Within GGA-PBE, Lu2CoC4 (space group Ibam, no. 72) is found to have an E_f of -0.3 eV atom⁻¹.

PdCu2AuSn2 (space group I4mm, no. 107) was studied in GGA-PBEsol, where its E_f equals -0.2 eV atom⁻¹.

wurtzite SiC was studied in r²SCAN, where its E_f equals -0.4 eV atom⁻¹. Measurements on SiC (F-43m) find a formation enthalpy of -73.1 kJ/mol (give or take 0.033, at 298 K).

Within r2SCAN+rVV10, ZrTi2TaSi8 (space group C222, no. 21) (remark: doubtful: it includes the strain energy of another functional's geometry) is found to have an E_f of -0.5 eV atom⁻¹.

Within GGA-PBE, Hf2MoN3 (space group Immm, no. 71) (remark: doubtful) is found to have an E_f of -1.2 eV atom⁻¹.

Cd2SSe (space group P3m1, no. 156) was studied in PET-OMat-S+D3(BJ) (machine-learned potential), where its E_f equals -0.6 eV atom⁻¹.

Within MACE-MPA-0 (machine-learned potential), Ca2Cd2O3S (space group P4/mmm, no. 123) is found to have an E_f of -1.8 eV atom⁻¹.

Within PET-OMat-S (machine-learned potential), Pb2MgS2Se (space group P-3m1, no. 164) is found to have an E_f of -0.8 eV atom⁻¹.